DFT-PBE predicts that rhombohedral copper indium sulfide (R3m) has a volume of 20.4 Å³/atom. Measurements on CuInS2 (I-42d) find a volume of 21.22 Å³/atom (diffraction).
vdW-DF gives trigonal BInN2 (P3m1) a volume of 11.3 Å³/atom.
DFT-PBEsol predicts that monoclinic ordered YSc0.5In0.5N2 (Cm) (-1% biaxial strain parallel to (001)) (remark: without LO-TO splitting) has a highest-frequency Γ mode without LO–TO splitting of 592 1/cm.
DFT-PBE gives cubic Fe4GaS8 (F-43m) (remark: not the ground state) a volume of 16.8 Å³/atom.
SevenNet-0 (machine-learned potential) predicts that Hf3Co3GeSi2 (P-62m) has a modulus of rigidity (Hill average) of 53.50 GPa, an E_Hill of 145.0 GPa, a single-crystal elastic constant C11 of 226.2 GPa, a single-crystal elastic constant C12 of 128.2 GPa, a single-crystal elastic constant C13 of 143.6 GPa and a single-crystal elastic constant C33 of 216.4 GPa.
GFN1-xTB (tight binding) predicts that tetragonal AlAsGa2P2 (I-4m2) has an incompressibility of 65 GPa.
SevenNet-l3i5 (machine-learned potential) gives tetragonal Ni2Pt (I4/mmm) (remark: without LO-TO splitting) a highest-frequency Γ mode without LO–TO splitting of 239 1/cm.
DFT-r2SCAN predicts that tetragonal molybdenum monoarsenide (I4_1md) (remark: without LO-TO splitting) has a highest-frequency Γ mode without LO–TO splitting of 286 1/cm.
optB88-vdW gives chalcopyrite zinc germanium phosphide (I-42d) (+0.5% axial strain in the [001] direction) a volume of 20.9 Å³/atom. Experiment gives unstrained ZnGeP2 (I-42d) a volume of 20.05 Å³/atom (diffraction).
LAK predicts that tetragonal Ba4O15PbSn5 (P4/mmm) ([100]–[001] shear strain: +2.25%) has a CBM effective mass of 0.24 mₑ.
DFT-r2SCAN predicts that monoclinic Pb3SeTe4Zn2 (C2/m) has a direction-averaged hole mass mh (harmonic mean) of 0.414 mₑ.
revTPSS predicts that NaCl-type tin monophosphide has a formation energy per atom of -0.09 eV/atom.
BLYP gives hexagonal CIn2SV (P-6m2) a formation energy per atom of 0.06 eV/atom.
DFT-PBE gives rhombohedral S8Sn3Zr (R-3m) a single-crystal elastic constant C13 of 17.02 GPa, a single-crystal elastic constant C33 of 74.77 GPa, a single-crystal elastic constant C44 of 19.88 GPa, a Poisson's ratio (Hill) of 0.243, an aggregate compressional wave velocity VP of 4.089 km s⁻¹ and a transverse sound velocity vt of the polycrystalline aggregate of 2.382 km s⁻¹.
DFT-PBEsol predicts that monoclinic AgCuInSn (Pm) (at 6 GPa) has a volume of 18.2 Å³/atom.
DFT-PBE predicts that tetragonal ordered Hf0.25Zr0.75S2 (I-42m) has a wavenumber of the lowest-lying optical phonon at the Brillouin zone centre (negative if imaginary) of -56.86 1/cm.
WC gives trigonal As2CrFe (P-3m1) (+1% biaxial strain parallel to (0001)) a density of states within about 0.2 eV of the Fermi energy of 0.678 states/eV per atom, an average Fermi velocity of 3.257 10⁵ m/s, a spin polarization around the Fermi energy of 45.92 % and a maximum local spin moment of 2.490 Bohr magnetons.
r2SCAN+D3(BJ) predicts that trigonal AlAs4BGa2 (P3m1) has a volume of 20.3 Å³/atom.
DFT (LDA) gives TiTaW2Mo4 (P4/mmm) (+1.5% biaxial strain in the (001) plane) a density of states within about 0.2 eV of the Fermi energy of 0.568 states/eV per atom, an elastic strain energy of 10.68 meV atom⁻¹ and an average of the two in-plane principal stresses (tension taken as positive) of 7.612 GPa.
DFT-r2SCAN gives orthorhombic H2HgO4Sn (Pmc2_1) a volume of 11.1 Å³/atom.
GFN1-xTB (tight binding) gives orthorhombic ordered Ta0.5Nb0.5WS4 (Cmmm) ([001]–[100] shear strain: +1.5%) a density of states within about 0.4 eV of the Fermi energy of 0.643 states/eV per atom, an elastic strain energy of 0.938 meV atom⁻¹ and a tangential stress of 1.060 GPa.
DFT-PBE predicts that PdCo2NiO4 (P2/m) (-1.5% biaxial strain in the (100) plane) (remark: doubtful) has a density of states within about 0.2 eV of the Fermi energy of 0.270 states/eV per atom.
LAK predicts that rhombohedral ordered Hf0.5Zr0.5O2 (R-3m) has a volume of 11.1 Å³/atom.
DFT-PBEsol gives a 2D sheet of Br2CrNiS2 a ⟨dNN⟩ of 2.333 Å, a thickness t measured between outermost atomic centres of 5.420 Å, a lattice parameter a of 3.399 Å, a lattice constant b of 4.635 Å and a mean distance between the nickel site and the 6 closest atoms of 2.324 Å.